Computed values

[r2SCAN+D4] rhombohedral Ag3AsSe3 (R3c, rhombohedral), -2% biaxial strain in the (0001) plane: calculated direct band gap = 1.278 eV
[DFT-LDA] GeSb2Se2Te2, two-dimensional (2D) nanosheet, +1% uniaxial strain in its plane, at right angles to a shortest lattice vector: calculated direct band gap = 0.592 eV
[AM05] orthorhombic BaPbTi2O6 (Pmm2, orthorhombic) (remark: doubtful: it relaxed to a cell whose proportions differ from the given one's by over 8%): calculated direct band gap = 2.188 eV
[HSEsol] WSSe, two-dimensional (2D) nanosheet: calculated direct band gap = 2.393 eV
[r2SCAN meta-GGA] Zn3InAlO6 (R3m): calculated direct band gap = 1.855 eV
[B3LYP] trigonal ordered Sc0.5Ga0.5N (P3m1, trigonal), +3.6% shear strain between [11-20] and [0001]: calculated direct band gap = 4.034 eV
[HSE06@PBE] rhombohedral Ag6BiSbSe6 (R3, rhombohedral), +4.5% shear strain between [11-20] and [1-100]: calculated direct band gap = 1.819 eV
[HSE06@PBE] rhombohedral ordered MgSn0.5Ge0.5O3 (R3, rhombohedral), +1.6% uniaxial strain along [1-100]: calculated direct band gap = 4.909 eV
[HSE06 hybrid DFT] monoclinic ordered GeS0.5Te0.5 (Pm, monoclinic), +1.6% biaxial strain in the (001) plane: calculated direct band gap = 0.570 eV
[GW (G0W0@PBEsol)] cubic MgO (Fm-3m, cubic): calculated direct band gap = 7.242 eV; vs lab value: band gap 7.8 eV (direct)
[GFN1-xTB (tight binding)] trigonal ordered Ge0.125Si0.875C (P3m1, trigonal), -0.75% uniaxial strain along [0001]: calculated direct band gap = 3.234 eV
[GW (G0W0@PBE)] monoclinic ordered In0.5Al0.5S0.75Se0.25 (Pm, monoclinic): calculated direct band gap = 2.576 eV
[PW91] Sc2AlN3 (P-3m1): calculated direct band gap = 1.831 eV
[DFT (PBEsol)] tetragonal Ba2ZrSnO6 (P4/mmm, tetragonal), -2.4% biaxial strain in the (001) plane: calculated direct band gap = 2.774 eV; vs lab value: unstrained BaZr0.5Sn0.5O3 (alloy, Pm-3m): band gap 4.2 eV (UV-vis diffuse reflectance at room temperature)
[DFT (PBE)] beta-quartz SiO2: calculated direct band gap = 5.729 eV; vs lab value: SiO2 (P42/mnm): optical gap 8.75 eV (single crystal, 290 K, optical absorption threshold)
[revPBE+D3] ordered In0.75Ga0.25Se, two-dimensional (2D) nanosheet, +2% biaxial strain in its plane: calculated direct band gap = 1.530 eV
[HSE06@PBE] orthorhombic AlB3N2P2 (Pmm2, orthorhombic): calculated direct band gap = 1.035 eV
[DFT-LDA] monoclinic ZrS3 (P21/m, monoclinic), on the lattice of ZrSe3: calculated direct band gap = 1.168 eV; vs lab value: unstrained ZrS3 (ZrSe3 type, P21/m): smallest direct gap 2.57 eV (single crystal, E perpendicular to b, optical absorption)
[GW (G0W0@PBEsol)] anatase HfO2 (I41/amd, tetragonal), +1% biaxial strain in the (001) plane, other dimensions held: calculated direct band gap = 6.631 eV; vs lab value: unstrained HfO2 (phase not stated): smallest direct gap 5.9 eV
[HSE06@PBE] HfZrO4 (P-4m2), at 12 GPa: calculated direct band gap = 6.494 eV
[revPBE] AgYS2 (R-3m), on the lattice of NaYS2: calculated direct band gap = 2.505 eV
[GLLB-SC] příbramite (CuSbSe2), -3% biaxial strain in the (010) plane: calculated direct band gap = 1.315 eV
[DFT (PBE)] GaB2N2P (P3m1): calculated direct band gap = 0.762 eV
[DFT (PBE)] tetragonal Ba2TiPbO6 (P4/mmm, tetragonal): calculated direct band gap = 0.981 eV